Computed values

ZrSe3 [P21/m], +1% uniaxial strain along [010] by LDA -> calculated energy band gap 0.28 eV [lab value: unstrained ZrSe3 (P21/m): band gap 1.1 eV (single crystal, 295 K, optical absorption)]
Pb2Sn2CdTe5 [P3m1] by HSE -> calculated energy band gap 1.11 eV